Benchmark for C14H10CoN8O2 (C2/m)

Volume. Calculations give 11.05 Å³/atom with r2SCAN+rVV10. In the lab it is 11.43 Å³/atom (293 K, diffraction).